Simulation summary

Q: What does SevenNet-0+D3(BJ) (machine-learned potential) give for Mg2Cd2Se3Te in P3m1, trigonal (+3.6% biaxial strain in (0001), no Poisson relaxation)?
A: The energy difference ΔE with respect to the unstrained lattice is 22.22 meV atom⁻¹ and the half-trace of the in-plane stress tensor (compression negative) is 3.148 GPa.

Task: estimate the HSE06@PBE result for ZnSi2O5 in Cmcm, orthorhombic.
Answer: calculated band gap 5.62 eV

Task: estimate the hybrid DFT (HSE06) result for Sn2GeSiO8 in Cmmm (+4.5% biaxial strain in the (001) plane).
Answer: calculated minimum direct band gap 2.417 eV

Task: estimate the DFT-PBEsol result for Sn2Sb2Te5 in P-1.
Answer: D(E) averaged from about 0.4 eV below to about 0.4 eV above EF 0.271 states/eV per atom and energy per atom referenced to the Cm atomic arrangement 1.463 meV atom⁻¹

Task: estimate the DFT-PBEsol result for defect chalcopyrite CdGa2Se4 (-3% biaxial strain in (001), no Poisson relaxation).
Answer: calculated band gap 1.37 eV
When unstrained CdGa2Se4 (defect chalcopyrite, I-4) is measured, the band gap is 2.43 eV (298 K).

Task: estimate the PET-MAD-S 1.6 (machine-learned potential) result for Na3F2Cl in C2/m, monoclinic.
Answer: formation energy from the elements -2.61 eV per atom

Q: What does DFT-PBE give for CaMgNH in I4_1md, tetragonal?
A: The formation energy from the elements is -0.61 eV per atom.

Q: What does hybrid DFT (HSE06) give for Ca2ZrTiO6 in I4/m, tetragonal?
A: The calculated minimum direct band gap is 4.517 eV.

Task: estimate the DFT-PBE result for alpha-ZrSi in Pnma, orthorhombic.
Answer: formation energy from the elements -0.94 eV per atom
Experimentally, ZrSi (Pnma) has a formation enthalpy of -37 kcal/mol (FeB type, 298 K).

Task: estimate the DFT-PBE result for Cd2ZnCl6 in P-3m1, trigonal ([11-20] axis strained uniaxially by +1.5%).
Answer: electron band mass 0.71 m_e

Task: estimate the DFT (LDA) result for Ga2Al2Sb3As in C2, monoclinic (remark: doubtful: it includes the strain energy of another functional's geometry).
Answer: formation energy from the elements -0.17 eV per atom

Q: What does DFT-PBE give for ZnSe in P42/mnm?
A: The atomic volume is 24.8 Å^3/atom.
Experiment gives ZnSe (F-43m) a volume of 22.55 Å³/atom (diffraction).

Task: estimate the DFT-PBEsol result for MgSe in R-3m, rhombohedral (using the MnSe cell parameters).
Answer: average nearest-neighbor distance 2.652 Å and mean distance between the magnesium site and the 6 closest atoms 2.652 Å

Q: What does DFT (LDA) give for NiPb3P4 in I-42m, tetragonal?
A: The D(E) averaged from about 0.2 eV below to about 0.2 eV above EF is 0.182 states/eV per atom.

Task: estimate the PET-OMat-S (machine-learned potential) result for β-Ga2O3 in C2/m (+3.38% shear strain between [001] and [010]).
Answer: energy difference ΔE with respect to the unstrained lattice 1.617 meV atom⁻¹ and shear stress component 1.343 GPa

Task: estimate the DFT (r2SCAN) result for sinoite (Si2N2O) (-3% biaxial strain in (010), no Poisson relaxation) (remark: without LO-TO splitting).
Answer: ω_max(Γ) 1113 1/cm